{"compound": "vacancy-ordered double perovskite cesium hexachlorotungstate(IV)", "system": "(111) face, d_slab = 18.3 Å", "method": "DFT (r2SCAN)", "remark": "doubtful: it includes the strain energy of another functional's geometry", "surface energy [J m-2]": 0.09}
{"compound": "Al3AsP2(11-20) slab", "space_group": "#156", "system": "d_slab = 7.8 Å", "method": "DFT (PBEsol)", "electron affinity [eV]": 4.44}
{"compound": "Nb5S8", "space_group": "#12", "system": "two-dimensional (2D) nanosheet, 2-layer-thick film", "method": "PBE+D3(BJ)", "average distance from each atom to its closest neighbor [Å]": 2.453, "vertical height h between the lowest and highest atoms [Å]": 21.76, "average interlayer distance d [Å]": 12.20}
{"compound": "Ag3Cd(0001) slab", "space_group": "#194", "system": "d_slab = 4.7 Å", "method": "DFT (PBEsol)", "E_vac − E_F [eV]": 4.56}
{"compound": "MgGa2O4", "space_group": "R3m", "method": "DFT (PBEsol)", "heat of formation [eV/atom]": -2.23}
{"compound": "Ta2O5", "space_group": "Pmmn", "method": "vdW-DF", "remark": "doubtful: it includes the strain energy of another functional's geometry", "heat of formation [eV/atom]": -3.05, "experiment": "Ta2O5 (β): formation enthalpy -489 kcal/mol, or -3.029 eV/atom (powder, 298.15 K, combustion bomb calorimetry)"}
{"compound": "Al4As5Ga(010) slab", "space_group": "#44", "system": "d_slab = 10.1 Å", "method": "HSE06@PBE", "theoretical bandgap [eV]": 1.37}
{"compound": "InAuSb2", "space_group": "R3m", "system": "(11-20) surface, 4.5 Å film", "method": "DFT (PBE)", "remark": "doubtful", "density of states within about 0.2 eV of the Fermi energy [states/eV per atom]": 0.392}
{"compound": "ClINaRb(110) slab", "space_group": "#99", "system": "d_slab = 9.7 Å", "method": "HSE06@PBE", "ionization potential [eV]": 6.39}
{"compound": "Pt2Mo-type Ni2V(110) slab", "system": "d_slab = 10.3 Å", "method": "MEAM (force field)", "surface energy [J m-2]": 2.00}
{"compound": "KO3Br", "space_group": "R3m", "method": "HSE06@PBE", "theoretical E_g^dir [eV]": 5.253}
{"compound": "rutile germania(100) slab", "space_group": "#136", "system": "d_slab = 9.0 Å", "method": "DFT (PBE)", "theoretical E_g^dir [eV]": 1.944, "experiment": "bulk GeO2 (rutile, P42/mnm): band gap 4.6 eV (single crystal, spectroscopic ellipsometry)"}
{"compound": "Cd3Mg4S5Se3Zn", "space_group": "#8", "method": "PET-MAD-S 1.6 (machine-learned potential)", "heat of formation [eV/atom]": -1.22}
{"compound": "Mg3SeTe2", "space_group": "Immm", "method": "PBEsol0", "theoretical bandgap [eV]": 1.84}
{"compound": "Si3Sn(11-20) slab", "space_group": "#160", "system": "H-terminated 6.1 Å slab", "method": "DFT (r2SCAN)", "ionization potential [eV]": 4.95}
{"compound": "BrPSbTl", "space_group": "#160", "method": "DFT (PBEsol)", "bulk modulus [GPa]": 36}
{"compound": "GeSi7", "space_group": "#146", "system": "phosphorus on the germanium site (PGe), 1 out of 4", "method": "DFT (r2SCAN)", "unit cell dimension a [Å]": 9.407, "cell parameter along the c axis [Å]": 5.763, "average distance from the dopant site to its 4 nearest neighbors [Å]": 2.351, "volume change per atom [%]": -1.059}
{"compound": "AgCl6CsInK", "space_group": "#216", "method": "DFT (PBEsol)", "remark": "doubtful: the cell and its end members may not have kept one structure", "Cs2AgInCl6–K2AgInCl6 mixing energy (Fm-3m endmembers as reference) [meV per atom]": 0.761}
{"compound": "Bi4Se3Te3", "space_group": "#10", "method": "hybrid DFT (HSE06)", "theoretical E_g^dir [eV]": 0.542}
{"compound": "WSSe", "space_group": "P-6m2", "method": "hybrid DFT (HSE06)", "remark": "doubtful: the step to a band edge, which was taken from another method's bands, may not hold here", "theoretical max. energy gap near E_F [eV]": 1.443, "theoretical gap between the highest occupied and lowest unoccupied levels [eV]": 1.443, "experiment": "WSSe (P3m1): optical gap 1.9 eV (film, 1 layer, 0 K, photoluminescence)"}
{"compound": "Au3Sc", "space_group": "#194", "system": "neutral gold-on-scandium antisite (AuSc), 24-atom supercell, Au-rich conditions", "method": "DFT (r2SCAN)", "defect formation energy [eV]": 0.07}
{"compound": "In2GaAs3", "space_group": "Imm2", "method": "DFT (PBE)", "heat of formation [eV/atom]": -0.27}
{"compound": "Mg2Si", "space_group": "Fm-3m", "system": "(110) surface, 4.5 Å film", "method": "SCAN", "ionization potential [eV]": 3.87}
{"compound": "AlGaN2", "space_group": "#156", "method": "DFT (PBE)", "unit cell dimension a [Å]": 3.173, "cell parameter along the c axis [Å]": 15.41}